Simulation summary

When tetragonal lanthanum aluminate(100) (I4/mcm) (10.8 Å film) is calculated with LDA, the electron affinity is 3.1 eV.
When the (001) surface of Li2MnCoAs2 (P-4m2) (18.7 Å film) is calculated with LDA (remark: doubtful), the density of states within about 0.2 eV of the Fermi level is 0.721 states/eV per atom, the spin polarisation near the Fermi level is -42.31 % and the largest spin moment on one atom is 1.817 μB.
We ran EAM (force field) on tetragonal AlCu2Co2 (I4/mmm) and found that its shear modulus (Hill average) is 30.12 GPa, its Young's modulus (Hill average) is 81.66 GPa, its elastic constant C11 is 111.4 GPa, its elastic constant C12 is 97.34 GPa, its elastic constant C13 is 94.80 GPa and its elastic constant C33 is 91.56 GPa.
When a two-dimensional structure of rhombohedral Zn2PBr (R3m) (4 layers) is calculated with BLYP+D3, the cleavage energy is 0.5 J/m2.
When a neutral vacancy on the Te sublattice (VTe) (site 5 of 5) in a sheet of Bi3SbSeTe5 (20-atom cell) is calculated with r²SCAN, the height between the outermost atoms is 7.500 Å, the mean outward shift of the defect site's first shell of neighbours is -0.097 Å and the largest shift of a host atom is 0.295 Å.
When the (110) surface of NaBi (P4/mmm) (19.2 Å film) is calculated with r²SCAN+D4, the density of states within about 0.2 eV of the Fermi level is 0.430 states/eV per atom.
Experimentally, bulk AgI (P63mc) has a band gap of 2.8 eV. We ran PBE+D4 on a sheet of tetragonal AgI (P4/nmm) (2 layers) and found that its theoretical smallest direct gap is 1.663 eV.
When orthorhombic NiFeB2(010) (Amm2) (4.3 Å film) is calculated with GGA-PBEsol, the mean distance to the nearest neighbour is 1.925 Å, the distance between the film's outermost nuclei is 2.856 Å and the shortest distance between two atoms is 1.762 Å.